DFT results

According to PBEsol, Na2SnWO6 [R-3, rhombohedral] ((0001) biaxial strain, ε = +0.75%) has an a of 5.531 angstrom, a unit-cell edge length c of 13.46 angstrom, a calculated density of 6.210 g cm⁻³, a mean distance to the closest neighbouring atom of 2.027 angstrom, a shortest Na–neighbor distance in the first coordination shell of 2.383 angstrom and a first-shell Na bond distance (max.) of 2.383 angstrom.
According to r2SCAN, NaLaSn2O6 [P4/mmm] has a cell volume per atom of 13 Å³ per atom.
According to SevenNet-l3i5 (machine-learned potential), BiNbO4 [Cmmm, orthorhombic] (remark: without LO-TO splitting) has a maximum zone-center phonon frequency (no LO-TO splitting) of 708 cm-1. As measured, BiNbO4 (Pnna) has a highest zone-centre phonon of 894 cm⁻¹ (powder, Raman scattering at room temperature).
At the PBE0 level, Cu3PS4 [Pmn21] (+4.5% shear strain between [100] and [001]) shows a computed smallest valence-to-conduction band gap at the same k-point of 3.036 eV.
At the r2SCAN level, Al4B3P7 [Cm, monoclinic] ((001) biaxial strain, ε = +0.5%) shows a computed E_g of 1.2 eV.
At the PBEsol level, La2MnAlO6 [P4/mmm, tetragonal] (16 GPa) shows a relative volume change of -7.544 %.
At the PW91 level, Pt2PdNiSi4 [Pm, monoclinic] ((001) biaxial strain, ε = -0.75%) shows a density of states within about 0.2 eV of the Fermi energy of 0.269 states/eV per atom.
According to AM05, CaMnNiP2 [I-4m2, tetragonal] has a density of states within about 0.2 eV of the Fermi energy of 0.605 states/eV per atom.
According to rev-vdW-DF2, CuGaCl4 [Cmmm] (at 4 GPa) has a cell volume per atom of 19 Å³ per atom. In the lab, CuGaCl4 (P-42c) at ambient pressure shows a volume of 24.90 Å³/atom (288 K, diffraction).
At the r2SCAN level, AlTaO4 [Cmc21] (+0.75% biaxial strain in the (001) plane) shows a computed smallest valence-to-conduction band gap at the same k-point of 3.694 eV.
At the PET-OMAD-S (machine-learned potential) level, Ag3Bi [Pm-3m, cubic] shows a Hill shear modulus of 23.12 GPa, a Young's modulus E in the Hill approximation of 63.41 GPa, a C11 of 109.2 GPa, a C12 of 68.65 GPa, a C44 of 25.23 GPa and a Poisson's ratio ν_H in the Hill approximation of 0.371.
According to PBE, TiHfC2 [P63mc] has an E_f of -0.4 eV atom⁻¹.
According to SevenNet-l3i5 (machine-learned potential), KYMn2O6 [P-6m2] has a cell volume per atom of 12 Å³ per atom.
According to LDA (VWN), TaTi2W4Al [P4/mmm, tetragonal] has a density of states within about 0.2 eV of the Fermi energy of 1.179 states/eV per atom.
According to r2SCAN, fluorite-type TiH2 (+1.2% strain applied along the [111] axis) (remark: without LO-TO splitting) has a maximum zone-center phonon frequency (no LO-TO splitting) of 1349 cm-1.
At the WC+SOC level, TiMoCoAl5 [P4/mmm, tetragonal] shows a density of states within about 0.2 eV of the Fermi energy of 0.736 states/eV per atom.
At the LDA level, MgCdZn4S6 [R3m] (-0.5% biaxial strain in the (11-20) plane) shows a conduction-band effective mass of 0.18 m₀.
According to r2SCAN, GeHfO3 [Amm2, orthorhombic] has an E_f of -2.6 eV atom⁻¹.
At the PBEsol level, Zn4S2SeTe [P3m1, trigonal] (+1.5% strain applied along the [0001] axis) shows a ΔE vs. the undeformed cell of 1.491 meV atom⁻¹ and a σ_uniaxial (tensile > 0) of 1.633 GPa.
At the PBE+U level, GaVO4 [P3_121, trigonal] shows a highest spin magnetic moment among all atomic sites of 0.000 μ_B.
At the PBE level, Zr5SiN8 [R-3m, rhombohedral] shows a conduction-band effective mass of 0.36 m₀.
According to MS2, HfSnO4 [I4_1/a, tetragonal] (8 GPa) has a computed E_g of 3.7 eV.
At the r2SCAN level, cubic PbF2 (relaxed from Aea2) (remark: doubtful: it includes the strain energy of another functional's geometry) shows an energy per atom referenced to the Pnma structure of -2.23 meV atom⁻¹.
At the LDA level, La2Co3Cu3 [Pmmm, orthorhombic] ((001) biaxial strain, ε = -1.2%) shows a ΔE vs. the undeformed cell of 2.498 meV atom⁻¹.
According to LAK, GaAlN2 [P3m1] (on the lattice of InAlN2) has a computed E_g of 2.3 eV.
At the PBEsol level, ErZnPb [F-43m, cubic] ((001) biaxial strain, ε = +3%) (remark: not the ground state) shows a density of states within about 0.2 eV of the Fermi energy of 2.413 states/eV per atom, a Fermi-surface average of v_F of 0.818 10⁵ m/s, an electron spin polarization in an energy window around E_F of -88.12 %, a highest spin magnetic moment among all atomic sites of 2.346 μ_B, a ΔE vs. the undeformed cell of 11.89 meV atom⁻¹ and a half-trace of the in-plane stress tensor (compression negative) of 2.582 GPa.
According to r2SCAN, AgIn [C2/m, monoclinic] ((001) biaxial strain, ε = -3.6%) (remark: without LO-TO splitting) has a maximum zone-center phonon frequency (no LO-TO splitting) of 159 cm-1.
According to PBE, LiBC [P63/mmc] has an E_f of -0.4 eV atom⁻¹.
According to SevenNet-0 (machine-learned potential), BaPbF2Br2 [R-3m, rhombohedral] has an E_f of -2.2 eV atom⁻¹.
According to MACE-MPA-0 (machine-learned potential), Ga3LuO6 [R3, rhombohedral] has a Hill shear modulus of 68.75 GPa, a Young's modulus E in the Hill approximation of 182.4 GPa, a C11 of 302.5 GPa, a C12 of 157.2 GPa, a C13 of 105.7 GPa and a C33 of 252.0 GPa.
At the r2SCAN level, Ru2Ni [P4/nmm, tetragonal] shows a cell volume per atom of 13 Å³ per atom.
According to PBEsol, Pb5SiC2 [P3m1] (-0.75% biaxial strain in the (0001) plane) has an a of 3.302 angstrom, a unit-cell edge length c of 19.02 angstrom, a calculated density of 10.06 g cm⁻³, a mean distance to the closest neighbouring atom of 2.484 angstrom, a shortest C–neighbor distance in the first coordination shell of 1.430 angstrom and a first-shell C bond distance (max.) of 1.430 angstrom.